Computed values

The (100) surface of TiSiO4 [P-421m] (6.6 Å film) was studied in HSE, where its computed minimum direct band gap equals 4.018 eV.
zinc-blende InP [F-43m, No. 216] was studied in DFT-LDA, where its computed minimum direct band gap equals 0.346 eV. Experimentally, it has a band gap of 1.34 eV (zincblende, 298 K, direct).
a (100)-oriented NaAg2Cl3 surface [I4/mmm, No. 139] (9.7 Å thick film) was studied in MS1, where its computed minimum direct band gap equals 1.924 eV.
a (110)-oriented HfS surface [I4_1md, No. 109] (8.3 Å thick film) was studied in r²SCAN (remark: doubtful: the gap is so narrow that the bands may be crossed or inverted), where its computed minimum direct band gap equals 0.096 eV.
Within GGA-PBEsol, the (10-11) surface of YBiO3 [R-3] (9.8 Å film) is found to have a computed minimum direct band gap of 2.634 eV. In experiments on YBiO3 (defective fluorite-type cubic, Fm-3m), the smallest direct gap is 3.6 eV (film, spectroscopic ellipsometry and optical transmission).
Within HSE, a (001)-oriented alpha-cristobalite SiO2 surface (5.3 Å thick film) is found to have a computed minimum direct band gap of 5.266 eV. In the lab, bulk SiO2 (P42/mnm) shows an optical gap of 8.75 eV (single crystal, 290 K, optical absorption threshold).
a (110)-oriented KF surface [Pm-3m, No. 221] (9.0 Å thick film) was studied in HSE, where its computed minimum direct band gap equals 6.255 eV. In experiments on bulk KF (rock salt, Fm-3m), the band gap is 10.8 eV (mostly low-temperature values).
The (010) surface of CuHgSI [Pna21] (12.5 Å film) was studied in HISS, where its computed minimum direct band gap equals 2.501 eV.
a (100)-oriented Cs2PdH4 surface [P4_2/mnm, No. 136] (15.3 Å thick film) was studied in HSE, where its computed minimum direct band gap equals 4.003 eV.
Within evGW0@PBEsol, PbSnS2 [P2_1/c, No. 14] is found to have a computed minimum direct band gap of 1.306 eV.
a (11-20)-oriented InGa2AlP4 surface [P3m1, No. 156] (5.9 Å thick film) was studied in HSE, where its computed minimum direct band gap equals 1.876 eV.
a (100)-oriented Cs2CaI4 surface [I4/mmm, No. 139] (15.1 Å thick film) was studied in HSE, where its computed minimum direct band gap equals 4.635 eV.
Within HSE, BiIn2GaS6 [P2_1/m, No. 11] is found to have a computed minimum direct band gap of 2.749 eV.
The (010) surface of Cs2SnZn2Te4 [C2/m] (6.7 Å film) was studied in N12-SX, where its computed minimum direct band gap equals 1.776 eV.
Within HSE06+D3, an isolated sheet of Sn2GeS2Se4 [C2/m, No. 12] (1 monolayer) (remark: doubtful: differences from other cells or methods may come from unequal k-meshes, smearings or other settings) is found to have a computed minimum direct band gap of 1.274 eV.
RhAs2 [P2_1/c, No. 14] was studied in HSE, where its computed minimum direct band gap equals 0.790 eV. Experimentally, it has an optical gap of 1.15 eV (powder, 298 K, diffuse reflectance).